DFT results

Within GGA-PBEsol, Si$_{4}$C$_{3}$Ge (space group Cm) (+1% uniaxial strain parallel to [001]) is found to have an atomic volume of 12.5 Å³ per atom.
In experiments on unstrained SiO2 (P3221), the volume is 12.55 Å³/atom (diffraction). Within Vashishta (force field), SiO$_{2}$ (space group I$\bar{4}$m2) (+0.75% (100) biaxial strain) is found to have an atomic volume of 20.8 Å³ per atom.
Within MACE-MPA-0 (machine-learned potential), HfZrGe$_{2}$O$_{8}$ (space group I$\bar{4}$) (-3% uniaxial strain parallel to [001]) is found to have an atomic volume of 10.6 Å³ per atom.
YV3O6 (space group R3) was studied in r²SCAN+D3(BJ), where its atomic volume equals 10.7 Å³ per atom.
In the lab, PbTiO3 (P4mm) shows a volume of 12.62 Å³/atom (298 K, diffraction). Within r²SCAN, PbTiO$_{3}$ (space group R3m) is found to have an atomic volume of 12.5 Å³ per atom.
Cs$_{3}$Mn$_{2}$FeF$_{9}$ (space group P6$_{3}$/mmc) was studied in PBE+U, where its atomic volume equals 17.5 Å³ per atom.
Within SevenNet-0 (machine-learned potential), ThCu2H2 (space group P6/mmm) is found to have an atomic volume of 12.4 Å³ per atom.
Ni$_{2}$InSb (space group Pmma) (+2% uniaxial strain parallel to [001]) was studied in PET-OMat-S (machine-learned potential), where its atomic volume equals 17.6 Å³ per atom.
Within PBEsol+D3(BJ), Zn2InAl3O8 (space group Cm) (-1% uniaxial strain along [100]) is found to have an atomic volume of 10.4 Å³ per atom.
Within DFT-LDA, Ga$_{5}$P$_{2}$As$_{3}$ (space group R3m) is found to have an atomic volume of 21.0 Å³ per atom.
Within GGA-PBEsol, ZrSiC$_{2}$ (space group P6$_{3}$mc) (+1% (0001) biaxial strain) is found to have an atomic volume of 13.3 Å³ per atom.
Within PET-OMAD-S (machine-learned potential), InGaBSb3 (space group P3m1) is found to have an atomic volume of 26.5 Å³ per atom.
Within GFN1-xTB (tight binding), IrPtNi$_{6}$Si$_{8}$ (space group Pm) (remark: doubtful: it relaxed to a cell whose proportions differ from the given one's by over 8%) is found to have an atomic volume of 14.4 Å³ per atom.
WGe2 (space group I4/mmm) (+0.5% biaxial strain in the (100) plane) was studied in GGA-PBEsol, where its atomic volume equals 15.0 Å³ per atom.
Within r²SCAN, NaZnCO$_{3}$F (space group P$\bar{6}$m2) (external pressure of 6 GPa) is found to have an atomic volume of 10.5 Å³ per atom.
Within GFN1-xTB (tight binding), Ga$_{5}$AlP$_{3}$As$_{3}$ (space group Pm) (+3.6% (010) biaxial strain) is found to have an atomic volume of 24.1 Å³ per atom.